Calculated properties

BEEF-vdW against the same mixture relaxed again gives Ca7Mn16BeAs16 (space group Pm) (compare: mixture) a reaction energy for formation from competing phases with the BEEF-vdW functional of 40 meV/atom.
DFT (r2SCAN) predicts that Cu₄Hf₃O₈ (space group R-3m) has a ΔHf of -2.3 eV per atom.
DFT (r2SCAN) predicts that interstitial H in W8OsSi18 (space group I4/mmm) has a binding energy (BE) of one additional H atom of -1.81 eV, a partial atomic volume of a single added H atom of 3.6 Å^3 and a Δμ_tot of the cell upon incorporation of a single H atom of 0.00 μ_B.
DFT (r2SCAN) predicts that Hf₄C₃ (space group Pm-3m) (face: (3 1 1)) has a γ_(311) for the most stable termination of 2.10 J/m².
DFT (r2SCAN) gives TlAgF₂ (space group Pnma) a V/N of 17 Å³/atom.
DFT (r2SCAN) predicts that La₂N₃H₃ (space group Pnma) has a V/N of 12 Å³/atom.
DFT (r2SCAN) predicts that Yb4Zr3TiO12 (space group P-1) has a density of 8.01 g/cc, an energy above the lowest-energy combination of other phases of 3 meV/atom, a cohesive energy per atom of 6.75 eV per atom and a DOS(EF) of 0.22 per eV per atom.
DFT (r2SCAN) predicts that the (010) surface of NiIrP₆ (space group C2/m) has a surface energy per unit area of 1.1 J/m².
r2SCAN+rVV10 predicts that the (001) surface of Pa2GeO6 (space group P21/m) has a VBM depth below vacuum of 6.6 eV.
hybrid DFT (HSE06) gives Bi₁₂RuO₂₀ (space group I23) a calculated direct gap Eg^dir of 2.08 eV and a calculated Eg (with SOC) of 1.76 eV.
DFT (r2SCAN) predicts that the (010) surface of Ti3NbGaGe7 (space group C2) has a surface energy per unit area of 1.4 J/m².
r2SCAN+rVV10 gives NaLa₄GaS₈ (space group I-4) a V/N of 24 Å³/atom.
r2SCAN+rVV10 predicts that Ru3Ga2Sb5 (space group I4/mmm) has a calculated band gap of 0.0 eV.
DFT (r2SCAN) predicts that VCr₂B₄ (space group Immm) has a magnetic moment per atom of 0.0 Bohr magnetons per atom.
DFT (r2SCAN) predicts that BaMo4N6 (space group Pmm2) has a bulk modulus K of 208 GPa.
DFT (r2SCAN) predicts that the (0001) surface of Ni₂SbTe₂ (space group P6₃/mmc) (slab: large) has a r²SCAN ΔE_ads(H) of 0.72 eV.
DFT (r2SCAN) gives Cs4NiAs2 (space group R-3m) a maximum magnetic moment on an individual atom of 1.09 μ_B, a Js of 0.00 T and an energy gain of the FM state over the most stable alternative spin configuration of -6 meV per magnetic atom.
DFT (r2SCAN) gives Cs₂MgBr₂Cl₂ (space group I4/mmm) a density of 3.66 g/cc, an energy above the lowest-energy combination of other phases of 2 meV/atom and a cohesive energy per atom of 3.31 eV per atom.
DFT (r2SCAN) predicts that LuAgS2 (space group R-3m) has a ΔHf of -1.5 eV per atom.
DFT (r2SCAN) gives NiPt₂Sn₃ (space group P6₃/mmc) a magnetic moment per atom of 0.0 Bohr magnetons per atom.
DFT (r2SCAN) gives the (01-15) surface of V4Mo3Tc (space group R-3m) a surface energy per unit area of 3.2 J/m².
DFT (r2SCAN) predicts that W4Ga (space group Cmme) has a density of 16.82 g/cc, an energy above the lowest-energy combination of other phases of 130 meV/atom, a cohesive energy per atom of 6.83 eV per atom and a DOS(EF) of 0.51 per eV per atom.
hybrid DFT (HSE06) gives YAuO2 (space group R-3m) a calculated direct gap Eg^dir of 3.61 eV and a calculated Eg (with SOC) of 3.33 eV.
DFT (r2SCAN) gives Ti4Co2Au2Zn (space group I4/mmm) a ΔHf of -0.4 eV per atom.
DFT (r2SCAN) predicts that the (010) surface of CaMgCd₂S₄ (space group Pc) has a VBM depth below vacuum of 5.9 eV.
Measurements on Gd2O3 (C2/m) find an optical gap of 5.1 eV (roughly, at an unstated temperature, by electron energy-loss spectroscopy, on a thinned polycrystal). hybrid DFT (HSE06) gives hexagonal Gd2O3 (space group P-3m1) a calculated direct gap Eg^dir of 5.87 eV.
DFT (r2SCAN) predicts that ScAl₂Ge₂ (space group P-3m1) has a density of 4.24 g/cc, an energy above the lowest-energy combination of other phases of 12 meV/atom, a cohesive energy per atom of 4.17 eV per atom and a DOS(EF) of 0.35 per eV per atom.
r2SCAN+rVV10 predicts that the (102) surface of SrRh2Bi2 (space group P4/nmm) has a work function of 3.6 eV.
DFT (r2SCAN) gives the (100) surface of NbNi6Be (space group Pm-3m) a surface energy per unit area of 2.5 J/m².
DFT (r2SCAN) predicts that NaBa₂La₂Zn₁₂ (space group I4/mmm) has a V/N of 24 Å³/atom.
HSEsol gives Ca₂LaYGa₂O₈ (space group P2₁/m) a calculated direct gap Eg^dir of 5.24 eV, a density of 4.74 g/cc and an energy above the lowest-energy combination of other phases of 6 meV/atom.
r2SCAN+rVV10 predicts that Zn(NH₂)F (space group I2₁2₁2₁) has a density of 3.35 g/cc, an energy above the lowest-energy combination of other phases of 7 meV/atom and a cohesive energy per atom of 3.48 eV per atom.